First-principles data

crystal, symmetry, case, observed, functional, remark, cell volume per atom [Å³ per atom]
GaAl4As5, Imm2, +1% uniaxial strain along [001], -, PBE+D3(BJ), -, 23.0
GaAlN2, R3m, R3m order with 50% unlike pairs, -, DFT-PBE, -, 11.2
Eu2CdZn, "P4/mmm, no. 123", at 1 GPa, -, PET-OMat-S (machine-learned potential), -, 27.6
rock-salt SrO, Fm-3m, -, volume = 14.99 Å³/atom (diffraction), r²SCAN+D3(BJ), -, 17.1
Ag2CO3, "C2/m, no. 12", -, Ag2CO3 (P21/m): volume = 12.57 Å³/atom (diffraction), PET-MAD-S 1.6+D3(BJ) (machine-learned potential), doubtful: it relaxed to a cell whose proportions differ from the given one's by over 8%, 12.4
AgCrSnO4, "Imma, no. 74", -, -, PBE+U, -, 13.2
Sn3WO8, "P2, no. 3", -, -, CHGNet 0.3.0 (machine-learned potential), -, 13.2
Cr3Si-type Nb3Sb, -, -, volume = 18.24 Å³/atom (diffraction), DFT (LDA), -, 17.6
ScPb2TaO6, "Amm2, no. 38", +2% biaxial strain in the (001) plane, -, DFT-r2SCAN, -, 14.2
WMoO6, "Fm-3m, no. 225", +2.4% biaxial strain in the (001) plane, -, PET-OMAD-S (machine-learned potential), -, 14.3
LaSc2BiO6, R3, -, -, MACE-MPA-0+D3(BJ) (machine-learned potential), -, 13.7
Au3Ge, Fm-3m, at 15 GPa, -, DFT-PBEsol, -, 16.1
SrPbTiSnO6, "P4/nmm, no. 129", -, -, DFT-PBE, -, 13.2
Al4ZrC4, "P-3m1, no. 164", -1% uniaxial strain along [1-100], -, SevenNet-0 (machine-learned potential), -, 11.9
Ta6C5, "C2/m, no. 12", -, -, DFT-PBEsol, -, 11.8
SnZnO2, "P4mm, no. 99", -, -, PBE+D3(BJ), -, 16.8
Bi2MnFeO6, "R3, no. 146", +3% biaxial strain in the (0001) plane, -, SevenNet-l3i5 (machine-learned potential), -, 13.4
Ta5WN6, "P-31m, no. 162", -, -, SevenNet-l3i5 (machine-learned potential), -, 10.8
MnFe2Ni3, P2/m, -, -, DFT-PBE, -, 11.6
zincblende AlP, -, -0.8% biaxial strain in the (001) plane, -, GFN1-xTB (tight binding), -, 21.3
Zn5Ge, "R32, no. 155", +1.5% biaxial strain in the (0001) plane, -, DFT-PBE, -, 17.0
Ti3Nb3Al2C4, "P3m1, no. 156", +2% uniaxial strain along [11-20], -, DFT-PBEsol, -, 12.9
SnSi2O6, C222, -, -, DFT-PBE, -, 16.5
Sn2SiGeO8, Immm, -0.75% biaxial strain in the (001) plane, -, DFT-PBEsol, -, 10.2
ZnTe5, "Pmna, no. 53", -, -, PET-OMAD-S (machine-learned potential), -, 27.6
C15 MgZn2, -, -2% biaxial strain in the (001) plane, unstrained MgZn2 (P63/mmc): volume = 16.23 Å³/atom (diffraction), DFT-r2SCAN, -, 15.6
NdGaO3, Pm-3m, -, NdGaO3 (Pnma): volume = 11.44 Å³/atom (diffraction), DFT-PBE, -, 11.7
K2CdHgCl6, "P4/mmm, no. 123", at 1.5 GPa, -, SevenNet-l3i5 (machine-learned potential), -, 28.4
MgZnO2, "P-6m2, no. 187", -1% biaxial strain in the (10-10) plane, -, DFT (LDA), -, 10.7
CdCl2, "Fm-3m, no. 225", -, CdCl2 (R-3m): volume = 24.94 Å³/atom (diffraction), PET-MAD-S 1.6+D3(BJ) (machine-learned potential), -, 22.7
Nb4N5, I4/m, -4.5% biaxial strain in the (100) plane, unstrained Nb4N5 (I4/m): volume = 11.28 Å³/atom (diffraction), DFT-PBE, -, 10.6
Cu2PtNi, "P3m1, no. 156", -, -, SevenNet-0 (machine-learned potential), -, 12.8